First-principles data

crystal & symmetry & case & experiment & functional & V/N [Å^3/atom] \\
\hline
NaCoO2 & Pna21 & - & - & r²SCAN & 13.2 \\
CrZn & P4/mmm, #123 & - & - & PBE & 14.0 \\
PtIBr & R-3, #148 & - & - & r2SCAN+D4 & 30.6 \\
AuIn$_2$ & P2$_1$/m, #11 & - & AuIn2 (Fm-3m): volume = 22.91 Å³/atom (diffraction) & r²SCAN & 22.5 \\
KTiF$_5$ & Imma, #74 & - & - & PBEsol & 15.8 \\
orthorhombic zinc tin nitride & Pna2$_1$, #33 & - & - & HSE06 & 13.5 \\
BaCaTc$_2$O$_6$ & Pmn2$_1$, #31 & - & - & r²SCAN & 12.5 \\
antifluorite rubidium selenide & - & - & volume = 42.97 Å³/atom (diffraction) & r2SCANh & 43.4 \\
lithium hexafluorobismuthate & R-3, #148 & - & volume = 13.55 Å³/atom (diffraction) & r2SCAN+rVV10 & 12.6 \\
Cs$_3$FeO(AsO$_4$) & Ima2, #46 & - & - & r2SCAN+U & 23.3 \\
Sc2Ni3B6 & Cmmm & - & - & PBE & 9.7 \\
U$_4$CrSi$_3$ & I4/mcm, #140 & spin-paired calculation & - & r²SCAN & 18.0 \\
rock-salt cesium fluoride & - & - & volume = 27.11 Å³/atom (diffraction) & r²SCAN & 27.1 \\
ZrW$_2$ & Fd-3m, #227 & - & volume = 18.51 Å³/atom (diffraction) & r²SCAN & 18.5 \\
PbMo6S8 & R-3 & - & volume = 18.63 Å³/atom (diffraction) & r²SCAN & 19.2 \\
antimony sulfobromide & Pmmn, #59 & - & SbSBr (Pnma): volume = 26.75 Å³/atom (diffraction) & r2SCAN+D4 & 28.9 \\
CsZn3ScSe5 & R3m & - & - & r²SCAN & 25.4 \\
ThNbN$_2$ & Pnma, #62 & - & - & r²SCAN & 13.9 \\
SrRu6BAs3 & P-6m2 & - & - & PBE & 15.1 \\
strontium hydroxide & P6$_3$mc, #186 & - & - & r2SCAN+rVV10 & 11.2 \\
KTcO(AsO$_4$) & P-1, #2 & - & - & r²SCAN & 13.0 \\
CsAgI$_2$ & I-42d, #122 & - & - & r2SCAN+rVV10 & 40.9 \\
Tl$_3$ReO$_2$(CN)$_4$ & P-1, #2 & - & - & r²SCAN & 20.3 \\
KFe(SeO4)2 & C2/m & - & - & r2SCAN+U & 15.0 \\
K2NaSb & F-43m & - & - & r2SCAN+rVV10 & 32.3 \\
zinc fluoride & R-3m, #166 & spin-paired calculation & ZnF2 (P42/mnm): volume = 11.55 Å³/atom (diffraction) & r2SCAN+rVV10 & 11.3 \\
Pd$_{15}$Tl$_4$Pb & P4/mmm, #123 & - & - & r²SCAN & 16.6 \\
Cs$_7$Fe$_2$Cl$_{11}$ & C2/m, #12 & - & - & r2SCAN+U+rVV10 & 31.0 \\
Pb$_8$BeMn$_8$O$_{11}$(BO$_3$)$_7$ & P1, #1 & - & - & r2SCAN+U & 12.3 \\
Ba$_3$Sc$_4$F$_{18}$ & R3, #146 & spin-paired calculation & - & r²SCAN & 14.8 \\
Ta$_2$NbBr$_7$ & I4/mmm, #139 & - & - & r2SCAN+D4 & 29.0 \\
LiCl·H$_2$O & Pmma, #51 & - & LiH2ClO (Cmcm): volume = 11.26 Å³/atom (173 K, diffraction) & r2SCAN+D4 & 11.0 \\